First-principles data

Ga2AlAsSb2 (Cm), As_Sb⁰ (site 1 of 4), 36-atom supercell, elemental reference states by r²SCAN (remark: doubtful: it includes the strain energy of another functional's geometry) → formation energy E_f -0.25 eV
alpha-KHF2 (I4/mcm), (100) surface, 8.4 Å film by LDA → E_vac − E_VBM 8.46 eV
4H-tin disulfide (P63mc), sheet, 4L by PBE0@PBE → computed band gap 2.73 eV [expt.: bulk SnS2 (4-layer polytype, P63mc): band gap 2.22 eV (optical absorption)]
ordered InAs0.25Sb0.75 (Amm2), Cd_In (next to 2 As and 2 Sb), 25% Cd substitution by GGA-PBEsol → computed gap between the highest occupied and lowest unoccupied levels 0.000 eV
PbSnI4 (P2/m) by PBEsol+D3 → hole effective mass (harmonic mean over directions) 0.672 mₑ
ordered Sn0.2Si0.8C (P3m1), Cu_i⁰, 30-atom supercell, elemental reference states by PET-OMat-S (machine-learned potential) → formation energy E_f 4.08 eV
In2AlNSb2 (I-4m2) by GGA-PBEsol → cell volume per atom 25.3 A^3/atom
cobalt copper sulfide (Co2CuS4) (Fd-3m) by GGA-PBEsol → ΔH_f -0.53 eV per atom
TiNiGe2 (Pmn21), (100) surface, 3.9 Å film by GGA-PBEsol → surface formation energy 1.27 J/m²
ordered RuGe0.5Si0.5 (P21) by GGA-PBE (remark: doubtful: it includes the strain energy of another functional's geometry) → ΔH_f -0.41 eV per atom
lutetium indium oxide (LuInO3) (R-3), (0001) surface plane, 9.8-Å-thick slab by r²SCAN → E_vac − E_VBM 3.90 eV
NiCu intermetallic, (11-20) film, ~7 Å thick ({110} of the parent cubic lattice), outermost Cu replaced by Ag by GGA-PBEsol → magnetic moment per atom 0.19 μB per atom